Simulation summary

Task: estimate the PET-MAD-S 1.6+D3(BJ) (machine-learned potential) result for FrLiMgTeSe (C222_1).
Answer: bulk modulus B 22 GPa

Q: What does hybrid DFT (HSE06) give for HgBiSb (P3m1)?
A: The calculated band-gap energy is 0.00 eV.

Experiment gives Nb3Sb (Pm-3n) a Debye temperature of 345 K (by calorimetry).
Task: estimate the PET-OMAD-S (machine-learned potential) result for Nb3Sb (Pm-3n).
Answer: longitudinal wave velocity of the polycrystalline aggregate 5.467 km/s, v_t (polycrystal) 2.995 km/s and elastic Debye temperature θ_D 379.5 K

Task: estimate the PET-MAD-S 1.6 (machine-learned potential) result for Cd2HgSeTe2 (Cm).
Answer: bulk modulus B 41 GPa